Computed values

Compound, Symmetry, Case, Method, Remark, Volume [Å³ per atom], lab value
Sc3AuGa2AlGe2, "Amm2, no. 38", -, PBEsol, -, 17.6, -
NaCaP (sodium calcium phosphide), "P4/nmm, no. 129", -, PBEsol, -, 27.7, -
KLaO2 (potassium lanthanum oxide), "P6_3/mmc, no. 194", -, r²SCAN+D3(BJ)-ATM, -, 18.5, KLaO2 (R-3m): volume 18.49 Å³/atom (diffraction)
CaRhSi (calcium rhodium silicide), "P4/nmm, no. 129", -, PBEsol, -, 19.1, -
MgIn2GeN4, I-4, -, PBEsol, -, 13.5, -
TiNi2 intermetallic, "Fd-3m, no. 227", +0.8% uniaxial strain along [001], HSE06, -, 12.2, -
tetragonal ZrO2, -, -2% uniaxial strain along [001], LDA, -, 10.6, unstrained ZrO2 (P42/nmc): volume 11.16 Å³/atom (diffraction)
BaHfS3, C2/m, -, PBEsol, -, 24.5, -
RbMnSe2 (rubidium manganese selenide), "I-4m2, no. 119", -, r²SCAN+rVV10, -, 27.7, -
InGa3P2As2, P3m1, at 4 GPa, HSE06, -, 21.9, -
SrLaNaSSe2, "Cmcm, no. 63", -, PBEsol, -, 26.5, -
ScZn2SbO6, R3, +2.4% uniaxial strain along [0001], MACE-MPA-0 (machine-learned potential), -, 11.6, -
YRhZn intermetallic, "Cmcm, no. 63", -, PET-OMAD-S (machine-learned potential), -, 18.2, -
NbZn, P21/m, -, PBEsol, -, 15.6, -
MgInAlO4 (magnesium indium aluminum oxide), "R3m, no. 160", +1% uniaxial strain along [0001], r2SCAN, -, 11.2, -
PbSnSSe, "P2/m, no. 10", -, r²SCAN+rVV10, -, 26.6, -
HgAlSCl, P3m1, -, LDA, -, 23.8, -
Y2ZnAl3 intermetallic, "P6_3/mmc, no. 194", -, PET-OMAD-S (machine-learned potential), -, 19.5, -
Al2SSe2, "Imm2, no. 44", -, r2SCAN, -, 24.4, -
CsNdO2, R-3m, at 2 GPa, SevenNet-0+D3(BJ) (machine-learned potential), -, 19.6, CsNdO2 (P63/mmc) at ambient pressure: volume 20.03 Å³/atom (diffraction)
GaAl5N5Sb, P3m1, -, PET-OMat-S (machine-learned potential), -, 14.0, -
AgTeO, "P1, no. 1", -1% biaxial strain in the (001) plane, PET-OMAD-S (machine-learned potential), doubtful: it relaxed to a cell whose proportions differ from the given one's by over 8%, 19.1, -
HAlO2, R3m, -, PBEsol, -, 7.7, HAlO2 (Pnma): volume 7.38 Å³/atom (diffraction)
Ta2NbB4 (tantalum niobium boride), "Immm, no. 71", -, HISS, -, 10.2, -